Q: What does MACE-MPA-0+D3(BJ) (machine-learned potential) give for KNaH2Te2 in Pm, no. 6 (remark: doubtful: it relaxed to a cell whose proportions differ from the given one's by over 8%)?
A: The volume is 26.3 Å³ per atom.

Q: What does DFT-PBEsol give for K2BiSbO6 in R3, no. 146 ((10-10) in-plane biaxial strain of -3%)?
A: The volume is 15.9 Å³ per atom.

When unstrained BPO4 (I-4) is measured, the volume is 10.38 Å³/atom (diffraction).
Q: What does MACE-MPA-0+D3(BJ) (machine-learned potential) give for cristobalite-type boron orthophosphate in I-4, no. 82 ((001) in-plane biaxial strain of +1.6%)?
A: The volume is 10.8 Å³ per atom.

Task: estimate the MACE-MPA-0 (machine-learned potential) result for TaNbN in Cm, no. 8 ((001) in-plane biaxial strain of -0.8%).
Answer: volume 13.6 Å³ per atom